First-principles data

- Rb3K11(Se3)(PO4)4 (P1), (1-11) surface plane: r2SCAN meta-GGA surface energy σ 0.33 J/m²
- VBrF2 (I4_1/amd): r2SCAN+U energy by which the lowest altermagnetic ordering is favored over its best non-AM competitor -13.4 meV per magnetic atom
- Cu3ZnO4 (P4_2/mmc): r2SCAN+rVV10 computed band gap 0.56 eV
- BeB2C2 (Cc): the RPA on formation and cohesion (on r2SCAN's orbitals) random-phase-approximation (RPA) formation energy -0.17 eV per atom, RPA cohesive energy 5.89 eV per atom
- Rb2Na2InTi4SbTe8 (Cm): r2SCAN meta-GGA (remark: the magnetic order is undecided) maximum on-site magnetic moment 1.04 Bohr magnetons, magnetization 0.09 T, absolute spin polarisation at the Fermi level 84 %, E(lowest non-FM order) − E(FM) 0.0 meV per magnetic atom
- MnFe4N5 (I-4): r2SCAN meta-GGA maximum on-site magnetic moment 3.08 Bohr magnetons, magnetization 0.00 T, absolute spin polarisation at the Fermi level 0.00 %, E(lowest non-FM order) − E(FM) -234 meV per magnetic atom
- Sr2HgSn (P4/mmm): r2SCAN+rVV10 density ρ 6.46 g/cm^3, cohesive energy of the solid 2.72 eV per atom, density of states at the Fermi energy 0.383 per eV per atom
- Sb2As2Se3 (R-3m), (10-17) surface plane: r2SCAN+D4 surface energy σ 0.41 J/m²
- Ta5N3 (Cmc2_1): r2SCAN meta-GGA net magnetic moment μ 0.00 μB per atom
- Ti5CrIn2 (I4/mcm): r2SCAN meta-GGA maximum on-site magnetic moment 2.23 Bohr magnetons, magnetization 0.12 T, absolute spin polarisation at the Fermi level 10 %, E(lowest non-FM order) − E(FM) -5 meV per magnetic atom
- Fe6PdCuAl8 (R3m): r2SCAN meta-GGA ΔH_f -0.29 eV per atom
- InThMo2N5 (P4/mmm): r2SCAN meta-GGA density ρ 8.17 g/cm^3, decomposition energy (negative if stable) 277 meV per atom, cohesive energy of the solid 5.43 eV per atom, density of states at the Fermi energy 0.36 per eV per atom
- Rb3Ba7Ni5Ir5O30 (R3m): r2SCAN meta-GGA maximum on-site magnetic moment 1.76 Bohr magnetons, magnetization 0.00 T, E(lowest non-FM order) − E(FM) -30 meV per magnetic atom
- Sr2CoN2 (I4/mmm): r2SCAN meta-GGA density ρ 4.70 g/cm^3, decomposition energy (negative if stable) -3 meV per atom, cohesive energy of the solid 4.26 eV per atom
- CoTiN (P4/nmm), double counting: following, bands: pbesol, kelvin: 600: PBEsol+DMFT at 600 K share of the density of states projected onto magnetic ions at the poorer gap edge in dynamical mean-field theory (0 if there is no gap or a wide band sets it) 0.00 %
- Na2Pb (P6/mmm): the learned potential PET-MAD, at its own relaxed structure and not DFT's equilibrium volume predicted by a machine-learned interatomic potential 27.45 Å³ per atom, E_f (MLIP energies, MLIP-relaxed geometries) -0.230 eV per atom, ΔE_MLIP vs. competing phases (all phases MLIP-relaxed) 32 meV per atom
- CuS2 (P-42_1m): r2SCAN+rVV10 volume 18.1 Å³ per atom; vs lab value: CuS2 (P21): volume = 15.46 Å³/atom (293 K, diffraction)
- U2SiO8·2H2O (Fddd): r2SCAN+rVV10 density ρ 5.21 g/cm^3, decomposition energy (negative if stable) 13 meV per atom, cohesive energy of the solid 5.65 eV per atom; vs lab value: density = 5.088 g/cm³ (soddyite, from X-ray cell)
- CaCdVO3Te (P2_1): r2SCAN+rVV10 (remark: the magnetic order is undecided) maximum on-site magnetic moment 0.84 Bohr magnetons, magnetization 0.05 T, absolute spin polarisation at the Fermi level 68 %, E(lowest non-FM order) − E(FM) -8 meV per magnetic atom
- Ag2InSbO6 (P1): r2SCAN+rVV10 volume 13.2 Å³ per atom
- Hf3MnRuAlO (F-43m): r2SCAN meta-GGA net magnetic moment μ 0.00 μB per atom
- Mn14CoGe (Pm-3m), (310) surface plane: r2SCAN meta-GGA surface energy σ 1.61 J/m²
- ZrMnFe (Imma): r2SCAN meta-GGA net magnetic moment μ 1.21 μB per atom
- NaMn3CrSe5 (Ama2): r2SCAN meta-GGA net magnetic moment μ 0.00 μB per atom